crystal, space group, case, method, result, experimental value
TaCoGe, F-43m, -, r²SCAN, ⟨ε∞⟩ 18.21; static refractive index n(0) averaged over directions 4.267; birefringence n∥ − n⊥ relative to the optic axis 0.000, -
Na2ZnSiTe4, I-4, -, DFT-LDA, average volume per atom 30.8 Å^3/atom, -
ilmenite-type zinc tin trioxide, R-3, under biaxial strain of +3% in the (0001) plane, HSE, calculated energy gap 2.93 eV, "unstrained ZnSnO3 (R-3): optical gap 3.7 eV (at an unstated temperature, by optical absorption)"
intermetallic Sc2Rh3In2, R-3m, -, HSE, electronic density of states near the Fermi level (within about 0.2 eV) 0.389 states/eV per atom, -
cesium neodymium sulfide (CsNdS2), P6_3/mmc, under 1 GPa, PBEsol+SOC, largest single-site spin moment (m_max) 2.861 μ_B; maximum magnitude of the site-projected orbital moment 1.940 μ_B, -
MgB2C2, Pnnm, -, GGA-PBEsol, elastic Debye temperature θD 1086 K, -
ZrPtGe, P-6m2, -, GGA-PBEsol, electronic density of states near the Fermi level (within about 0.2 eV) 0.386 states/eV per atom; mean Fermi velocity ⟨vF⟩ 5.346 10⁵ m/s; relative energy E_rel (reference: F-43m structure) 38.97 meV/atom, -
boron nitride (BN), Fmm2, under 1.5 GPa, r2SCAN+rVV10, lattice constant a 2.501 Å; unit-cell edge length b 6.333 Å; unit cell dimension c 4.323 Å; volumetric mass density 2.408 g/cm^3; average nearest-neighbor distance ⟨dNN⟩ 1.442 Å; distance from nitrogen to the closest atom in its first coordination shell 1.442 Å, BN (phase not stated) at ambient pressure: density 2.27 g/cm³ (theoretical density)